optB86b-vdW gives Mg2TiPN4 (Fmm2, No. 42) (remark: doubtful: so small a gap may close between the k-points) a computed electronic band gap of 0.08 eV. MS-B86bl gives C4H3BrN2 (P21/c) (at 2 GPa) a hole eff. mass (directional harmonic avg.) of 1.652 m_0. r²SCAN predicts that Cd4SSe2Te (P4/mmm) (at 4.5 GPa) has an atomic volume of 22.4 A^3/atom. GGA-PBEsol predicts that Ag4Mg5Tl (P4/mmm, No. 123) (+4.5% biaxial strain in the (001) plane) (remark: doubtful) has an optical constant k at λ = 589 nm of 4.730. Measurements on unstrained TiCo2Sn (Fm-3m) find a volume of 13.96 Å³/atom (diffraction). GGA-PBEsol predicts that Heusler TiCo2Sn (Fm-3m, No. 225) (-1.5% biaxial strain in the (110) plane) has an atomic volume of 13.3 A^3/atom. r²SCAN gives ordered Hf0.5Zr0.5N (C2/m, No. 12) a shortest N–neighbor distance in the first coordination shell of 2.217 Å and a distance from nitrogen to the furthest atom in its first coordination sphere of 2.333 Å. GGA-PBEsol gives Fe5RhNi2 (I4/mmm, No. 139) a computed electronic band gap of 0.00 eV. HSE predicts that Sc4SnAsTe2 (P2/m, No. 10) (on the lattice of Sc4GeAsTe2) has a computed electronic band gap of 0.00 eV. GGA-PBEsol gives Ni2CuIn4 (R-3m, No. 166) (remark: without LO-TO splitting) a highest-frequency Γ mode without LO–TO splitting of 230 cm-1. Experiment gives CrB2 (P6/mmm) a volume of 7.82 Å³/atom (diffraction). GGA-PBEsol gives AlB2-type CrB2 (P6/mmm) an atomic volume of 7.4 A^3/atom. MACE-MPA-0 (machine-learned potential) gives Ir5Zn3 (Cmmm, No. 65) an atomic volume of 14.3 A^3/atom. Measurements on ZnSnAs2 (sphalerite) find a band gap of 0.7 eV (298 K, approximate, high-temperature form). DFT-LDA predicts that ZnSnAs2 (Amm2, No. 38) has a computed electronic band gap of 0.00 eV. HSE gives RuAsSe (P21) (+3% biaxial strain in the (001) plane) a computed E_g (direct) of 1.811 eV, a total energy per atom referenced to zero strain of 32.62 meV/atom and a mean biaxial stress (tension positive) of 9.612 GPa. r²SCAN predicts that Ta4NbFe (C2/m, No. 12) has a density of states within about 0.2 eV of the Fermi energy of 0.846 states/eV per atom, a spin polarization around the Fermi energy of -5.04 % and a highest spin magnetic moment among all atomic sites of 1.625 μ_B. AM05 gives SrCaMg2Ag4 (Pmm2) (+1.2% biaxial strain in the (010) plane) a density of states within about 0.2 eV of the Fermi energy of 0.462 states/eV per atom. revTPSS predicts that Na6CdSn2 (C2/m, No. 12) (at 6 GPa) has a computed electronic band gap of 0.00 eV.